Calculated properties

crystal & symmetry & system & method & remark & result & expt. \\
\hline
Al4Te3SeAt4 & P1 & - & HSE06+D3 & - & length of lattice vector a 8.222 angstrom; length of lattice vector b 8.203 angstrom; c 8.631 angstrom; mass density 5.056 g/cm3; mean distance to the closest neighbouring atom 2.557 angstrom; shortest Al nearest-neighbour distance 2.454 angstrom & - \\
LaSeO3F & P-1 & - & r²SCAN & - & length of lattice vector a 4.693 angstrom; length of lattice vector b 6.799 angstrom; c 7.404 angstrom; mass density 4.047 g/cm3; mean distance to the closest neighbouring atom 1.911 angstrom; shortest F nearest-neighbour distance 2.340 angstrom & - \\
InLu$_3$C$_2$F$_4$ & Cm, no. 8 & - & r²SCAN & doubtful: two programs disagree under PBEsol & length of lattice vector a 13.83 angstrom & - \\
GaCsSe$_2$ & C2/c, no. 15 & at 1 GPa & r²SCAN & - & length of lattice vector a 7.524 angstrom; length of lattice vector b 12.41 angstrom; c 6.152 angstrom; mass density 4.569 g/cm3; mean distance to the closest neighbouring atom 2.735 angstrom; shortest Ga nearest-neighbour distance 2.411 angstrom & GaCsSe2 (C2/c): a = 7.646, b = 12.534, c = 6.163 Å (single crystal, 123 K, single-crystal X-ray diffraction, on the paper's own axes) \\
Zn$_2$BaGeSi & I4mm, no. 107 & - & GGA-PBEsol & - & length of lattice vector a 4.471 angstrom; c 10.14 angstrom; mass density 6.038 g/cm3; mean distance to the closest neighbouring atom 2.691 angstrom & - \\
KCsBr$_2$ & R$\bar{3}$m, no. 166 & at 3 GPa & HSE & - & length of lattice vector a 4.640 angstrom; c 23.51 angstrom; mass density 3.771 g/cm3; mean distance to the closest neighbouring atom 3.257 angstrom; shortest K nearest-neighbour distance 3.191 angstrom; maximum first-shell bond length around potassium 3.191 angstrom & - \\
Ga$_2$AlCuLa & Fmm2, no. 42 & - & GGA-PBEsol & - & length of lattice vector a 6.045 angstrom; length of lattice vector b 6.043 angstrom; c 10.28 angstrom; mass density 6.527 g/cm3; mean distance to the closest neighbouring atom 2.572 angstrom; avg. distance from Ga to its 4 NNs 2.546 angstrom & - \\
LuBaO$_6$Br & P312, no. 149 & at 6 GPa & r²SCAN & - & length of lattice vector a 5.366 angstrom; c 5.288 angstrom; mass density 6.147 g/cm3; mean distance to the closest neighbouring atom 1.917 angstrom; shortest O nearest-neighbour distance 1.781 angstrom; maximum first-shell bond length around oxygen 1.781 angstrom & - \\
NbN & P$\bar{6}$2m, no. 189 & - & r²SCAN & doubtful: two programs disagree under PBEsol & length of lattice vector a 5.227 angstrom & - \\
Sr6GeO8 & Fm-3m & - & r²SCAN & - & length of lattice vector a 10.04 angstrom; mass density 4.771 g/cm3; mean distance to the closest neighbouring atom 2.272 angstrom & - \\
Ge3Si5 & R3m & - & r²SCAN & - & length of lattice vector a 3.906 angstrom; c 38.24 angstrom; mass density 3.533 g/cm3; mean distance to the closest neighbouring atom 2.380 angstrom & - \\
Zn$_2$CdBeS$_4$ & R3m, no. 160 & -3% biaxial strain in the (0001) plane & r²SCAN & - & length of lattice vector a 3.674 angstrom; c 38.54 angstrom; mass density 4.206 g/cm3; mean distance to the closest neighbouring atom 2.253 angstrom; shortest S nearest-neighbour distance 2.080 angstrom; maximum first-shell bond length around sulfur 2.493 angstrom & - \\
GaS & R-3m & - & r²SCAN+D3(BJ) & - & length of lattice vector a 3.587 angstrom; c 23.24 angstrom; mass density 3.916 g/cm3; mean distance to the closest neighbouring atom 2.329 angstrom; avg. distance from S to its 3 NNs 2.329 angstrom & a = 3.605, c = 23.45 Å (3-layer polytype, powder X-ray diffraction); GaS (P63/mmc): density = 3.8 g/cm³ \\
AlBN$_2$ & Pmn2$_1$, no. 31 & - & r²SCAN & - & length of lattice vector a 2.830 angstrom; length of lattice vector b 5.016 angstrom; c 4.518 angstrom; mass density 3.408 g/cm3; mean distance to the closest neighbouring atom 1.636 angstrom; shortest N nearest-neighbour distance 1.546 angstrom & - \\
InBr2Cl & P1 & - & r²SCAN+rVV10 & - & length of lattice vector a 6.572 angstrom; length of lattice vector b 6.634 angstrom; c 7.295 angstrom; mass density 4.371 g/cm3; mean distance to the closest neighbouring atom 2.612 angstrom & - \\
Y3Zn2In & P4/mmm & - & r²SCAN & - & length of lattice vector a 3.571 angstrom; c 11.24 angstrom; mass density 5.936 g/cm3; mean distance to the closest neighbouring atom 3.110 angstrom; avg. distance from Zn to its 14 NNs 3.307 angstrom & - \\